| Crystal | Symmetry | System | Method | Remark | Result | measured |
|---|---|---|---|---|---|---|
| Ag₂PtF₆ | P3̄m1, #164 | - | GGA-PBE | doubtful: the cell is unstable against strain in DFT | elastic constant C11 61.03 GPa; elastic constant C12 34.48 GPa; elastic constant C13 28.75 GPa; elastic constant C33 42.02 GPa; elastic constant C44 -26.98 GPa | - |
| Na₂GaAlO₄ | C2/m, #12 | - | GGA-PBEsol | - | lowest optical phonon at the zone centre (negative if imaginary) 176.1 cm⁻¹; mean electronic relative permittivity 3.268; long-wavelength refractive index (mean over directions) 1.808 | - |
| Ti₃Ta₃Al₂C₄ | P3̄m1, #164 | applied [11̄00]–[0001] shear of +1.5% | GGA-PBEsol | - | mean distance to the nearest neighbour 2.234 Å; shortest distance from Ta to its first shell of neighbours 2.132 Å; longest distance from Ta to its first shell of neighbours 2.224 Å | - |
| MoSSe | - | sheet | GGA-PBEsol | doubtful | electron affinity 3.63 eV | - |
| γ-Fe₂SiO₄ | - | (001) in-plane biaxial strain of +3%, no out-of-plane cell relaxation | GGA-PBE | doubtful | energy relative to the unstrained cell 21.35 meV/atom | - |
| 6H-SiC | P63mc | started as P63mc | GGA-PBEsol | - | energy relative to the P3m1 structure -0.36 meV/atom | - |
| Rb₂NiTe₂ | Immm, #71 | - | MACE-MPA-0 (machine-learned potential) | - | lowest optical phonon at the zone centre (negative if imaginary) 44.04 cm⁻¹ | - |
| AlB₂P₃ | P3m1, #156 | uniaxial strain ∥ [0001]: -0.5% | GGA-PBE | doubtful: the gap is so narrow that the bands may be inverted | electron effective mass 0.39 m_e | - |
| GeTaCSn | P3m1, #156 | at a pressure of 3 GPa | GGA-PBE | - | density of states within about 0.2 eV of the Fermi level 0.640 states/eV per atom | - |
| Pt₂GaSb | Pmn2₁, #31 | biaxially strained by +2.4% in the (001) plane | WC | - | volume 18.3 Å³/atom | - |
| rutile NbO₂ | P4₂/mnm, #136 | - | GGA-PBE | - | volume 12.0 Å³/atom | NbO2 (I41/a): volume = 11.72 Å³/atom (diffraction) |
| AlN | P6₃/mmc, #194 | starting prototype: NiAs | r²SCAN | - | energy relative to the P63/mmc structure 235.3 meV/atom | - |
| BaPbTi2O6 | Pm | -1.5% biaxial strain in the (001) plane | GGA-PBEsol | - | volume 12.3 Å³/atom | - |
| LuAsO4 | I41/amd | - | r²SCAN+rVV10 | - | hole mass (harmonic mean over directions) 2.622 m_e | - |
| diamond-cubic Ge | Fd-3m | - | DFT-LDA | - | Poisson's ratio (Hill average) 0.197; Vickers hardness (empirical estimate) 8.356 GPa; longitudinal speed of sound in a polycrystal 5.154 km/s; transverse speed of sound in a polycrystal 3.166 km/s; elastic Debye temperature 372.1 K | Poisson's ratio = 0.278 (cubic), Knoop hardness = 800 kgf/mm² (diamond, 298 K), longitudinal speed of sound = 5.41 km/s, transverse speed of sound = 3.207 km/s (cubic, 0 K), Debye temperature = 360 K (approximate value) |
| MgCdZn₂O₄ | P3m1, #156 | biaxially strained by -1% in the (0001) plane | DFT-LDA | doubtful: the gap is so narrow that the bands may be inverted | electron effective mass 0.11 m_e | - |
| NbW₂TiSe₈ | Pmm2, #25 | - | MS2 | - | density of states within about 0.4 eV of the Fermi level 0.492 states/eV per atom | - |
| Ti₃VSi₄ | Pmmm, #47 | uniaxial strain ∥ [100]: +1.2% | PET-OMat-S (machine-learned potential) | - | volume 14.3 Å³/atom | - |
| CuO | P42/mmc | on the lattice of AgO | HSE | - | calculated band gap 0.00 eV | - |
| CaNi₂P₂ | I4/mmm, #139 | - | r²SCAN | - | density of states within about 0.2 eV of the Fermi level 0.410 states/eV per atom | - |
| GaSe | - | sheet | GGA-PBEsol | - | mean in-plane Young's modulus of the sheet 67.43 N/m | - |
| β-tridymite SiO2 | P63/mmc | - | RPBE | - | volume 17.8 Å³/atom | volume = 15.23 Å³/atom (diffraction) |
| HfTiNb₂N₄ | Pmm2, #25 | - | MACE-MPA-0 (machine-learned potential) | - | shear modulus (Hill average) 166.2 GPa; Young's modulus (Hill average) 421.0 GPa; Poisson's ratio (Hill average) 0.266; longitudinal speed of sound in a polycrystal 7.572 km/s; transverse speed of sound in a polycrystal 4.274 km/s; elastic Debye temperature 642.7 K | - |
| α-quartz GeO2 | P3221 | - | GGA-PBE | - | volume 14.2 Å³/atom | volume = 13.53 Å³/atom (diffraction) |
| defect chalcopyrite CdAl2S4 | I-4 | +1% biaxial strain in the (110) plane | HSE06@PBE | - | calculated smallest direct gap 3.945 eV | unstrained CdAl2S4 (tetragonal, I-4): band gap = 4.2 eV (approximate) |
| PbSrHfSnO₆ | Pmmm, #47 | at a pressure of 6 GPa | HSE06@PBE | - | calculated smallest direct gap 4.744 eV | - |
| Na₃CrB₂O₆ | P2₁/c, #14 | - | r²SCAN | - | magnetic moment 0.25 μB/atom | - |
| MnZnTe₂ | P3̄m1, #164 | - | GGA-PBEsol | - | volume 22.6 Å³/atom | - |
| Cd₃BiNAs₂ | P6̄m2, #187 | at a pressure of 3 GPa | r²SCAN | - | volume 25.3 Å³/atom | - |
| HgSe | P3₂21, #154 | - | GW (G0W0@PBE) | - | calculated band gap 1.82 eV | HgSe (F-43m): band gap = 0.0 eV (zero-gap material) |
| WSiC₂ | P3m1, #156 | biaxially strained by -1.2% in the (101̄0) plane | GGA-PBE | - | lattice constant c 11.02 Å; density 8.492 g/cm³; mean distance to the nearest neighbour 1.933 Å; shortest distance from W to its first shell of neighbours 1.999 Å; longest distance from W to its first shell of neighbours 2.103 Å; strain normal to the (10-10) plane 0.873 % | - |
| AgSn | P3m1, #156 | - | GGA-PBEsol | - | formation energy 0.07 eV/atom | - |